## Ta8Ni8GeSi7 [Pm]
r2SCAN, quasi-harmonic to first order results
mean linear thermal expansion at 300 K by r2SCAN: 7.3 10⁻⁶/K
mean linear thermal expansion from 300 to 1000 K by r2SCAN: 8.0 10⁻⁶/K
mean Grüneisen parameter at 300 K by r2SCAN: 1.81
thermal pressure coefficient at 300 K by r2SCAN: 5.05 MPa/K

## cubic Zn(CN)2 [P-43m]
r2SCAN results
electronic permittivity: 2.21
lowest optical vibration at Γ: 64 cm⁻¹
highest vibration at Γ, with the longitudinal shift: 2285 cm⁻¹

## TlCuSnS3 [Cmcm]
r2SCAN results
density: 6.05 g/cm³
energy above competing phases: 65 meV/atom
cohesive energy: 3.43 eV/atom
states at Fermi level: 0.25 per eV per atom

## LaTh2 [I4/mmm]
r2SCAN results
magnetic moment: 0.0 μB per atom

## LiCuBr2 [I-42d]
r2SCAN results
change of the mean refractive index with pressure: 14.74 10⁻³ per GPa
largest stress-optic coefficient: 35.5 per TPa
largest acousto-optic figure of merit for longitudinal sound: 13.26 10⁻¹⁵ s³/kg

## TiGa2 [Cmmm]
r2SCAN results
formation energy: -0.5 eV per atom

## HF·H2O [P3]
r2SCAN+rVV10 results
magnetic moment: 0.0 μB per atom

## half-Heusler YAuPb
r2SCAN results
volume: 26 Å³ per atom
measured: volume = 25.39 Å³/atom (diffraction)